Cd₂Hg₂Se₃Te (space group Pm, No. 6) was studied in DFT-r2SCAN (remark: doubtful: it includes the strain energy of another functional's geometry), where its E_form equals -0.47 eV per atom.
Within DFT-PBE, Co₃Te₄ (space group Fd-3m, No. 227) ((001) biaxial strain, ε = +3%) is found to have a total magnetic moment per atom of 0.00 μB per atom.
Within DFT-PBE, Ti7NiSi8 (space group Cm) (-0.8% biaxial strain in the (100) plane) is found to have a computed electronic band gap of 0.00 eV.
L21 Cu₂CoSn was studied in AM05 (remark: not the ground state), where its electronic density of states near the Fermi level (within about 0.2 eV) equals 0.821 states/eV per atom, its Fermi-surface average of vF equals 3.658 10⁵ m/s, its spin polarisation in the vicinity of the Fermi level equals -49.66 % and its largest atomic spin magnetic moment equals 0.968 μB.
Within DFT-PBEsol, Mg₄Te₃S (space group Cm, No. 8) is found to have a computed minimum direct energy gap of 1.805 eV.
Within DFT-PBEsol, Sr₂HfRuO₆ (space group I4/m, No. 87) (in the Sr₂TiRuO₆ lattice) is found to have a total magnetic moment per atom of 0.20 μB per atom.
Within PET-OMAD-S (machine-learned potential), AlBNSb (space group R3m, No. 160) is found to have a K0 of 123 GPa.
Within DFT-PBE, Ge (space group P43212) is found to have a theoretical density of 5.578 g/cc, an avg. NN distance rNN of 2.522 Å, a unit-cell parameter a of 6.014 Å, a c-axis lattice parameter of 7.173 Å and a minimum nearest-neighbour distance for Ge of 2.522 Å. In the lab, it shows a density of 5880 kg/m³, or 5.88 g/cm³ (γ, tP12, metastable, decompressed from high pressure) and a = 5.93, c = 6.98 Å (γ-Ge, tetragonal, decompressed from β-Ge).
Within revPBE+D3(BJ), Al₄Se₃S (space group P3m1, No. 156) ((0001) biaxial strain, ε = +1.5%) is found to have an electron effective mass m* of 0.72 m₀.
Within DFT (LDA), FeNi₂ (space group Cmmm, No. 65) is found to have a total magnetic moment per atom of 1.34 μB per atom. Experiment gives FeNi2 (alloy, Fm-3m) a saturation moment per atom of 1.444 μB (2 K, SQUID).
SnSi₃O₈ (space group C2, No. 5) ((001) biaxial strain, ε = +1%) was studied in DFT-PBE, where its unit-cell parameter a equals 7.407 Å, its unit cell dimension b equals 7.376 Å, its c-axis lattice parameter equals 7.335 Å, its theoretical density equals 2.743 g/cc, its avg. NN distance rNN equals 1.656 Å and its shortest center-to-vertex distance in the Si coordination polyhedron equals 1.623 Å.
Mn2Ti4O9F2 (space group C2/m) was studied in PBE+U, where its total magnetic moment per atom equals 0.00 μB per atom.